First-principles data

orthorhombic GaTi4B2 (space group Cmcm) by r2SCAN -> mass density 4.75 g/cc, E_coh per atom 5.30 eV/atom, density of states at the Fermi energy 0.486 per eV per atom
B-type Sc2O3 (space group C2/m), (20-1) surface by r2SCAN -> surface energy 0.8 J/m^2
monoclinic Co3NaO6(001) surface (space group C2/m) by r2SCAN -> r²SCAN adsorption energy of O 3.362 eV, r²SCAN adsorption energy of OOH 4.03 eV, ΔE(O*) − ΔE(OOH*) computed with r2SCAN -0.66 eV
rhombohedral Co3Sr2O8 (space group R-3m) by r2SCAN (remark: the magnetic order is undecided) -> magnetic moment 0.0 μ_B/atom
trigonal Ga2GeSiSb2 (space group P3m1) by r2SCAN+rVV10 -> mass density 5.14 g/cc, decomposition energy (negative if stable) 114 meV per atom, E_coh per atom 3.45 eV/atom, density of states at the Fermi energy 0.04 per eV per atom
triclinic Zr6MgN (space group P-1) by r2SCAN -> average volume per atom 21 Å³ per atom
orthorhombic Hg2MgS3 (space group Imm2), start: r²SCAN by GW (G0W0 from r2SCAN) -> calculated VBM–CBM gap 1.7 eV
monoclinic Y6As5Se (space group C2/m) by r2SCAN -> magnetic moment 0.0 μ_B/atom
ThHfNb2C4 (space group P2/m) by r2SCAN -> average volume per atom 13 Å³ per atom
triclinic MoSn11Sr4O16 (space group P1) by r2SCANh (remark: the magnetic order is undecided) -> maximum magnetic moment on an individual atom 0.81 μ_B, saturation magnetic polarisation Js 0.00 T, min(E_non-FM) − EFM -1 meV per magnetic atom
orthorhombic Sm4O4Se3 (space group Amm2) by HSE06 (remark: 4f levels left out) -> calculated smallest valence-to-conduction band separation at the same k-point 2.14 eV [measured: optical gap 1.9 eV (roughly, at an unstated temperature, by diffuse reflectance)]
MoGa2 (space group Fddd) by r2SCAN -> average volume per atom 15 Å³ per atom
tetragonal InRbTe2(110) surface (space group I4/mcm) by r2SCAN+rVV10 -> surface energy 0.3 J/m^2
hexagonal IrCo(10-10) surface (space group P-6m2) by r2SCAN -> surface energy 2.4 J/m^2
monoclinic Cd2Hf4O(40-3) surface (space group C2/m) by r2SCAN -> surface energy 1.5 J/m^2
C15 Pt2Ca by r2SCAN -> bulk elastic modulus 148 GPa
monoclinic OsTa5(201) surface (space group C2/m) by r2SCAN -> E_vac − EF 4.1 eV
Y5Ir2O12 (space group C2/m), (11-2) surface by r2SCAN -> E_vac − EF 4.6 eV
aragonite-type PrBO3 by an optimally tuned hybrid (PBE-based) (remark: 4f levels left out) -> calculated Eg,dir − Eg,fund (OT hybrid functional) 0.00 eV, tuned short-range Hartree–Fock exchange fraction 32.0 %, Wannier spread Ω of the orbital used for tuning 1.11 Å²
tetragonal PdS, interstitial Cu atom (Cu_i) by the study of a defect (r2SCAN, against HSE06's band edges) -> defect formation enthalpy at mid-gap EF under the growth conditions most favourable to the defect 0.25 eV, formation energy of the interstitial with the Fermi level at midgap, referenced to the pure element 0.22 eV
orthorhombic Al6Cu6Mg (space group Immm) by r2SCAN, from the Fermi surface -> ⟨ωp⟩ 5.22 eV
monoclinic Al3YN4 (space group Cm), interstitial B atom (B_i) by r2SCAN -> change in cell volume induced by one extra boron atom 11.4 Å^3, change in total magnetic moment of the cell on adding one B atom 1 μ_B
orthorhombic TlHf4N2(023) surface (space group Cmcm) by r2SCAN (remark: perhaps lowered by a distortion) -> surface energy 1.6 J/m^2
orthorhombic HfGeSe3 (space group Pnma) by HSE06 -> calculated VBM–CBM gap 1.3 eV